Pd2HfMg (P63/mmc, no. 194), substitutional copper impurity at the palladium site, 1 in 16 / SCAN+rVV10 (remark: doubtful: it includes the strain energy of another functional's geometry) / substitution energy 1.08 eV
ordered SnCd0.5Hg0.5Se2 (Pm, no. 6) / HSE06+D3 / computed band-gap energy 0.91 eV
Hf2La2O5Se2 (I4/mmm, no. 139), (101) surface, 8.0 Å film / r2SCAN+rVV10 / surface energy 1.12 J/m^2
InBiO4 (P2/c), Cl substituting for O (next to 2 Bi and 1 In), 1 in 16 / SevenNet-0 (machine-learned potential) / substitution energy 1.06 eV
Pt2FeW (I4/mmm, no. 139), (100) surface, 5.7 Å film / r2SCAN meta-GGA / electronic density of states near the Fermi level (within about 0.2 eV) 0.644 states/eV per atom / spin polarization ratio near the Fermi energy -36.33 % / largest single-site spin moment (m_max) 3.199 μ_B
Ga4ZnMn5 (P4/mmm, no. 123), (110) surface, 7.6 Å film / HSE06 hybrid DFT / electron work function 4.15 eV
Zn3Y2Ge (Fmmm, no. 69), neutral interstitial neon, 36-atom cell, from the pure elements / optPBE-vdW (remark: doubtful: it includes the strain energy of another functional's geometry) / energy of formation 2.81 eV
Sr3Sn5 (Cmcm) / HISS / cell volume per atom 31.6 A^3/atom [observed: volume = 30.90 Å³/atom (diffraction)]
Fe4Ge, thin film exposing the (110) face, about 9 Å thick, with Co for the outermost Fe / HSE06 hybrid DFT (remark: doubtful) / electron work function 4.03 eV
ordered Cs0.5Rb0.5CuF3 (I422, no. 97) / DFT (PBEsol) / bulk elastic modulus 34 GPa
Al6P2AsSb3 (P3m1, no. 156), substitutional tin impurity at the antimony site (site 1 of 3), 1 in 12 / DFT (PBEsol) / substitution energy 0.86 eV
Zn3Zr2 (Fdd2, no. 43), (100) surface, 9.3 Å film / r2SCAN meta-GGA / average nearest-neighbor distance 2.631 Å / separation of the film's two opposite outermost atomic planes 8.429 Å / min. internuclear distance 2.487 Å
IrTa (Pmma, no. 51) / BLYP / electronic density of states near the Fermi level (within about 0.4 eV) 0.777 states/eV per atom
SnGe2Te3 (Cm, no. 8), neutral tellurium monovacancy (site 1 of 6), 36-atom cell / r2SCAN meta-GGA / mean outward displacement of first-shell atoms from the defect site -0.642 Å / largest displacement magnitude among host-lattice atoms 3.566 Å
PdZrSi (Pnma, no. 62), substitutional hafnium impurity at the zirconium site, 1 in 8 / HSE06 hybrid DFT / computed ε(lowest unoccupied) − ε(highest occupied) 0.000 eV
ZnPtSr, thin film exposing the (10-10) face, about 12 Å thick (on the ordered crystal's own axes), with Ba for the outermost Sr / HSE06 hybrid DFT / electron work function 1.94 eV
CdPb3SSe3 (Imm2, no. 44), two-dimensional structure, 1 layer / r2SCAN+rVV10 / average nearest-neighbor distance 2.750 Å / vertical height h between the lowest and highest atoms 3.270 Å / lattice parameter a 4.177 Å / lattice parameter b 8.400 Å
CdMg2CaTe2Se2 (I4/mmm, no. 139) / DFT (PBEsol) (remark: doubtful) / mean high-frequency relative permittivity 8.691 / directionally averaged long-wavelength refractive index 2.948
ThNiAl (P31m), Ge substituting for Al, 1 in 9 / r2SCAN+rVV10+SOC / electronic density of states near the Fermi level (within about 0.4 eV) 0.538 states/eV per atom
Au4Ba3 (Immm, no. 71) / r2SCAN+D3(BJ) / computed band-gap energy 0.00 eV
CdCaI4 (C2/m, no. 12), neutral iodine antisite on the calcium site, 36-atom cell / DFT-LDA / total magnetization of the cell 3 μ_B / largest single-site spin moment (m_max) 1.177 μ_B
Al4La3Ge2 (C2/m, no. 12), substitutional tin impurity at the germanium site, 1 in 6 / DFT (PBEsol) / electronic density of states near the Fermi level (within about 0.4 eV) 0.406 states/eV per atom
Zn2BeTe3 (Imm2, no. 44), (100) surface, 10.4 Å film / r2SCAN meta-GGA / electron affinity (EA) 3.26 eV
MgTi2Pd4Zn (R-3m), neutral Mg vacancy, 32-atom cell, from the pure elements / HSE06 hybrid DFT (remark: doubtful: it includes the strain energy of another functional's geometry) / energy of formation 2.18 eV
Nb2Se3 (P3m1), sheet, 3 layers / DFT-LDA (remark: doubtful) / electron work function 5.41 eV
WTi (Cmme, no. 67), (010) surface, 4.5 Å film / TASK / electronic density of states near the Fermi level (within about 0.2 eV) 1.426 states/eV per atom
ilmenite-type SnCaO3, substitutional yttrium impurity at the calcium site, 1 in 8 / DFT (PBEsol) / substitution energy -0.09 eV
PdMoTiZr (F-43m, no. 216), (110) surface, 4.5 Å film / r2SCAN meta-GGA / average nearest-neighbor distance 2.567 Å / separation of the film's two opposite outermost atomic planes 2.527 Å / min. internuclear distance 2.502 Å
AlCu2 (P-3m1, no. 164), (10-10) surface, 7.1 Å film / DFT (PBEsol) (remark: doubtful: the cells may differ in a second way, such as a distortion that only some of them made, so their differences needn't come from the stated change) / electronic density of states near the Fermi level (within about 0.2 eV) 0.291 states/eV per atom
In5PtBa (P4/mmm, no. 123), neutral platinum antisite on the indium site (3-fold site), 28-atom cell / DFT (PBEsol) / electronic density of states near the Fermi level (within about 0.4 eV) 0.417 states/eV per atom
Zn3PdSr4 (Pmm2, no. 25), substitutional gallium impurity at the zinc site (site 3 of 3), 1 in 12 / r2SCAN meta-GGA / electronic density of states near the Fermi level (within about 0.4 eV) 0.658 states/eV per atom
CuNi2S6 (C2/m, no. 12) / r2SCAN+D3(BJ) / density 4.314 g/cc / average nearest-neighbor distance 2.140 Å / lattice parameter a 8.926 Å / lattice parameter b 3.574 Å / c-axis lattice parameter 9.383 Å / β angle of the conventional unit cell 106.2 °